GaAgSiO5 (Pc)
functional: r2SCAN meta-GGA
average volume per atom: 15 A^3/atom

Ca5P3 (C2/m)
functional: r2SCAN+rVV10
remark: the magnetic order is undecided
largest site-resolved magnetic moment: 0.06 μB
magnetization: 0.06 T
magnitude of the spin polarization at the Fermi level: 14 %

Ta5B3 (P2/m)
functional: r2SCAN meta-GGA
theoretical density: 15.01 g/cc
energy relative to the most stable decomposition products: 15 meV per atom
E_coh per atom: 7.97 eV atom⁻¹
Fermi-level density of states: 0.35 per eV per atom

TiIBr (P3m1)
functional: r2SCAN+D4
remark: the crystal is unstable
decomposition energy for loss of solid I: 1.35 eV per I atom

CuPtSe2 (C2/m)
functional: r2SCAN+rVV10
theoretical density: 8.71 g/cc
energy relative to the most stable decomposition products: 173 meV per atom
E_coh per atom: 4.08 eV atom⁻¹

TiY4Sb5 (Pmma)
functional: r2SCAN+rVV10
heat of formation: -1.1 eV atom⁻¹

Ni3P (P42/n)
functional: r2SCAN+rVV10
average volume per atom: 11 A^3/atom
measured: Ni3P (I-4): volume = 10.98 Å³/atom (diffraction)

ZnPd5CoS2 (I-4m2)
functional: r2SCAN meta-GGA
bulk modulus K: 121 GPa